Simulation summary

| Formula | Space group | System | measured | Method | Remark | Result |
|---|---|---|---|---|---|---|
| Mg4SiGeO8 | Pmc2_1, #26 | - | - | mBJ | - | theoretical band gap Eg 6.29 eV |
| Ir8Rh2Co | C2/m | (100) surface, 13.2 Å film | - | r2SCAN+rVV10 | - | net magnetic moment μ 0.28 μ_B/atom |
| BaIn2Te4 | P4/nbm | (101) surface, 13.6 Å film | - | HSE06 | - | average distance from each atom to its closest neighbor 2.866 Å; slab thickness d between the centres of the outermost atoms 12.97 Å; min. internuclear distance 2.625 Å |
| Nb2Pt2Se3STe4 | - | 2D sheet | - | rSCAN | - | theoretical band gap Eg 0.00 eV |
| Ge-III | - | - | - | HSE06 | - | theoretical widest band gap in the vicinity of the Fermi level 0.969 eV; theoretical E_LUMO − E_HOMO 0.969 eV |
| PtSeTe | P-3m1, #164 | Te_i (q = 0), relative to the pure elements, supercell of 24 atoms | - | LDA | doubtful: it includes the strain energy of another functional's geometry | E_form 2.59 eV |
| HgS | Cmc2_1, #36 | - | HgS (F-43m): volume 25.05 Å³/atom (diffraction) | PBEsol | - | cell volume per atom 25.4 Å³/atom |
| YCr6Ge6 | P6/mmm, #191 | (10-11) face, slab thickness = 11.6 Å | - | r2SCAN | - | E_surf 1.81 J m-2 |
| 1T-SiTe2 | - | Mn_Si, 1 in every 9 substituted | - | LDA | - | degree of spin polarisation around EF -6.14 %; maximum spin magnetic moment on a single atom 2.731 μB |
| Ag2GeS2Se | Cmc2_1, #36 | (100) face, slab thickness = 17.7 Å | - | PBEsol | - | E_surf 0.19 J m-2 |
| Y2Ni3ZnGe4 | P-4m2, #115 | In_Zn, 1 in every 4 substituted | - | r2SCAN | - | energy of substitution 0.69 eV |
| Y4AuCu2Zn | R-3m, #166 | - | - | PBEsol | - | N(E) within ~0.2 eV of EF 0.672 states/eV per atom; Hill shear modulus 35.68 GPa; polycrystalline Young's modulus (Hill) 93.08 GPa; C11 130.4 GPa; C12 56.13 GPa; C13 53.35 GPa |